Calculated properties

We ran TASK on Ba10(PO4)6S (P-3) and found that its calculated E_gap is 5.38 eV.
We ran DFT-r2SCAN on Mg6Se5S (#157) and found that its calculated E_gap is 3.45 eV.
When HgIn2Se3 (C2/m) is calculated with DFT-HSE06, the calculated E_gap is 1.84 eV.
When dysprosium gallium sulfide (Dy3GaS6) (#36) is calculated with DFT-r2SCAN (remark: 4f levels left out), the calculated E_gap is 2.46 eV. Experimentally, Dy3GaS6 (Cmc21) has a band gap of 2.8 eV (powder, optical absorption edge).
When FeSbS (P21/c) is calculated with DFT-HSE06, the calculated E_gap is 1.31 eV.
When RbSb2Se4 (P-1) is calculated with DFT-HSE06, the calculated E_gap is 1.73 eV.
When rubidium erbium oxide (RbErO2) (#166) is calculated with an optimally tuned hybrid (remark: 4f levels left out), the calculated E_gap is 6.14 eV.
When ordered Cd0.2Zn0.8Se (#119) is calculated with DFT-HSE06, the calculated E_gap is 2.11 eV. Measurements on Cd0.2Zn0.8Se (alloy, zincblende, F-43m) find a band gap of 2.37 eV (film, 300 K, spectroscopic ellipsometry).
When YSb3Se6 (#11) is calculated with DFT-HSE06, the calculated E_gap is 1.02 eV.
When zinc beryllium telluride (ZnBeTe2) (#115) is calculated with DFT-HSE06, the calculated E_gap is 2.53 eV.
When Ga3PSe3 (#31) is calculated with DFT-HSE06, the calculated E_gap is 1.66 eV.
We ran DFT-HSE06 on strontium yttrium selenide (SrY2Se4) (#62) and found that its calculated E_gap is 2.21 eV.
We ran DFT-PBEsol on CaAgSn intermetallic (#187) and found that its calculated E_gap is 0.00 eV.
We ran DFT-HSE06 on zinc aluminum oxide (ZnAl10O16) (#160) and found that its calculated E_gap is 6.42 eV.
We ran DFT-HSE06 on ZnAg2SiTeSe3 (#8) and found that its calculated E_gap is 1.13 eV.
When CdZnSn2As4 (I-4) is calculated with DFT-HSE06, the calculated E_gap is 0.51 eV.
When gold scandium sulfide (AuScS2) (#166) is calculated with DFT-r2SCAN, the calculated E_gap is 1.42 eV.
We ran DFT-HSE06 on BaVTeO6 (P-31c) and found that its calculated E_gap is 3.17 eV.
When double perovskite CaBa2TeO6 is calculated with r2SCANh, the calculated E_gap is 5.22 eV.
When hafnium titanium nitride (HfTi2N2) (#166) is calculated with DFT-r2SCAN, the calculated E_gap is 0.00 eV.
When Sr3Y2Ge3O12 (Ia-3d) is calculated with DFT-HSE06, the calculated E_gap is 5.06 eV.
We ran an optimally tuned hybrid with spin-orbit coupling on FeSi-type ruthenium monosilicide (#198) and found that its calculated E_gap is 0.28 eV. Experiment gives it a band gap of 0.26 eV (electrical transport).
We ran DFT-HSE06 on Cd3Te2S (#44) and found that its calculated E_gap is 1.42 eV.
When Pt3Ag4 (C2/m) is calculated with DFT-r2SCAN, the calculated E_gap is 0.00 eV.
We ran DFT-HSE06 on barium lanthanum silver sulfide (Ba2LaAg5S6) (#12) and found that its calculated E_gap is 2.25 eV.
We ran DFT-HSE06 on BaCdSbF (P4/nmm) and found that its calculated E_gap is 0.87 eV.
When BeSr2Si2O7 (#113) is calculated with DFT-r2SCAN, the calculated E_gap is 5.71 eV.
When gallium titanium oxide (Ga2Ti2O7) (#2) is calculated with DFT-HSE06, the calculated E_gap is 4.45 eV.
When Sb2SiO5 (C2/c) is calculated with DFT-HSE06, the calculated E_gap is 4.62 eV.
We ran DFT-HSE06 on RaSnO3 (R-3m) and found that its calculated E_gap is 3.64 eV.
When ordered In0.25Al0.75Te (#186) is calculated with DD-r2SCANH with spin-orbit coupling, the calculated E_gap is 1.82 eV.
When AcGaO3 (Pm-3m) is calculated with DD-r2SCANH with spin-orbit coupling, the calculated E_gap is 5.91 eV.